How well do first-principles methods describe Gd2Co7-type Y2Ni7?

Lattice constant a
- calculated, DFT-r2SCAN: 4.897 Å
- lab: 4.949 Å (Gd2Co7 type, powder)
- lab: 4.947 Å (Gd2Co7 type)
- lab: 4.952 Å (rhombohedral Gd2Co7 type, hexagonal setting, powder XRD)
- lab: 4.938 Å (3-layer polytype, polycrystal, powder XRD)

Band gap
- calculated, DFT-PBEsol: 0.00 eV
- calculated, DFT-r2SCAN: 0.00 eV
- calculated, r2SCAN+rVV10: 0.00 eV
- lab: 0 eV (a metal, no gap)

Lattice constant c
- calculated, DFT-r2SCAN: 35.92 Å
- lab: 36.23 Å (Gd2Co7 type, powder)
- lab: 36.26 Å (rhombohedral 3R, Gd2Co7-type, powder XRD)
- lab: 36.189 Å (3-layer polytype, polycrystal, powder XRD)

Net moment
- calculated, DFT-PBEsol: 0.128 μB/atom
- calculated, r2SCAN+rVV10: 0.201 μB/atom
- calculated, DFT-r2SCAN: 0.199 μB/atom
- lab: 0.0622 μB/atom
- lab: 0.06244 μB (saturation moment per atom, 3-layer polytype, polycrystal, 5 K, magnetisation to 9 T)